{"formula": "Nb2S2SeTe", "sg": "P3m1", "xc": "r2SCAN meta-GGA", "remark": "doubtful: it includes the strain energy of another functional's geometry", "ΔEf [eV/atom]": -0.90}
{"formula": "cubic NbN", "experiment": "NbN (phase not stated): formation enthalpy -56.2 kcal/mol (298 K)", "xc": "DFT (PBEsol)", "ΔEf [eV/atom]": -1.39}
{"formula": "Bi2OSCl2", "sg": "P-4m2", "xc": "DFT (PBEsol)", "ΔEf [eV/atom]": -0.81}
{"formula": "ScAg4", "sg": "I4/m", "xc": "DFT (PBEsol)", "ΔEf [eV/atom]": -0.23}
{"formula": "RuS2", "sg": "P63/mmc", "experiment": "RuS2 (Pa-3): formation enthalpy -206 kJ/mol, or -0.711 eV per atom", "xc": "DFT (PBE)", "remark": "doubtful: it includes the strain energy of another functional's geometry", "ΔEf [eV/atom]": -0.13}
{"formula": "Sn3C9Si4", "sg": "P3m1", "xc": "PET-OMat-S (machine-learned potential)", "ΔEf [eV/atom]": 1.02}
{"formula": "LaPd5", "sg": "P6/mmm", "xc": "revTPSS", "ΔEf [eV/atom]": -0.51}
{"formula": "PbSi7C4", "sg": "P3m1", "xc": "r2SCAN meta-GGA", "remark": "doubtful: it includes the strain energy of another functional's geometry", "ΔEf [eV/atom]": 0.16}